Simulation summary

crystal; space group; functional; result; expt.
Sr2InUS6; R3; r2SCAN+rVV10; "theoretical lowest direct bandgap 1.16 eV; theoretical Eg (with SOC) 1.01 eV"; -
C7H7ClCuN; P21/c; HSE06; "theoretical lowest direct bandgap 3.41 eV; theoretical Eg (with SOC) 3.36 eV"; -
CaThBr6; Pmma; HSE06; "theoretical lowest direct bandgap 3.29 eV; theoretical Eg (with SOC) 3.18 eV; theoretical smallest same-k valence-to-conduction gap with SOC 3.18 eV"; -
K2Ag2ThS4; C2/m; HSE06; "theoretical lowest direct bandgap 2.34 eV; theoretical Eg (with SOC) 2.33 eV; theoretical smallest same-k valence-to-conduction gap with SOC 2.33 eV"; -
BaV2O5(SeO3); Pnma; HSE06; "theoretical lowest direct bandgap 3.32 eV; theoretical Eg (with SOC) 3.25 eV"; band gap 2.13 eV (powder, UV-vis diffuse reflectance)
LiCuPdCl6; P42nm; HSE06; theoretical lowest direct bandgap 1.54 eV; -
Li3UV2S6; C2/m; r2SCAN; "theoretical lowest direct bandgap 0.69 eV; theoretical Eg (with SOC) 0.50 eV"; -
C4H10N2O2; Pnma; r2SCAN+rVV10; theoretical lowest direct bandgap 4.81 eV; -